CrVO3 (R32), element: V by PBEsol+U+V -> mean U_LR 6.02 eV, mean linear-response V (metal–ligand) 1.09 eV, fraction of d character at the top of the valence band in PBEsol+U+V 48 %
InTiO$_{3}$ (#162) by HSE06 -> computed VBM–CBM gap 3.30 eV
Ba$_{2}$SiS$_{4}$ (#62) by r2SCAN -> ion-clamped dielectric constant (r²SCAN) 4.68
KCrCl$_{3}$ (#62) by r²SCAN+U -> volumetric mass density 2.65 g/cm^3, formation energy ΔE$_{cp}$ relative to the most competing phases -5 meV per atom
Cs$_{2}$Ba$_{2}$U$_{2}$O$_{9}$ (#164) by r2SCAN -> average volume per atom 18.7 Å³/atom
Mg$_{2}$HgF$_{6}$ (#62) by HSE06 -> computed VBM–CBM gap 5.28 eV
PbS$_{2}$O$_{6}$ (#148) by r²SCANh -> computed VBM–CBM gap 5.11 eV
Sr$_{4}$CuZnW$_{2}$O$_{12}$ (#83) by r2SCAN -> volumetric mass density 6.95 g/cm^3, formation energy ΔE$_{cp}$ relative to the most competing phases 15 meV per atom, cohesion energy 5.73 eV per atom
LiMgAlH6 (P42nm) by r2SCAN -> average volume per atom 8.9 Å³/atom
Sc$_{4}$NiAlSi$_{4}$ (#59) by r2SCAN -> volumetric mass density 3.66 g/cm^3, formation energy ΔE$_{cp}$ relative to the most competing phases 47 meV per atom, cohesion energy 5.09 eV per atom, DOS(E$_{F}$) 0.45 per eV per atom
Ag$_{2}$Pb$_{2}$S$_{3}$ (#199) by r²SCAN+rVV10 -> computed smallest direct gap 0.82 eV
Rb2GeTeO6 (P-31c) by r²SCAN+rVV10 -> formation energy per atom -1.67 eV per atom
K$_{2}$TaTcN$_{4}$ (#4) by r²SCAN+rVV10 -> largest local moment 0.58 Bohr magnetons, magnetic polarization J 0.00 T, unsigned degree of spin polarisation at E$_{F}$ 0.0 %, energy gain of the FM state over the most stable alternative spin configuration -55 meV per magnetic atom
PbZn$_{2}$SnO$_{6}$ (#146) by r²SCAN+rVV10 -> formation energy per atom -1.52 eV per atom
FeOCl-type TiOCl by PBE -> computed VBM–CBM gap 0.00 eV [experiment: band gap 2.0 eV (orthorhombic FeOCl type, optical spectroscopy)]
Ge2As2Te5 (P-3m1) by HSE06 with spin-orbit coupling -> computed VBM–CBM gap 0.44 eV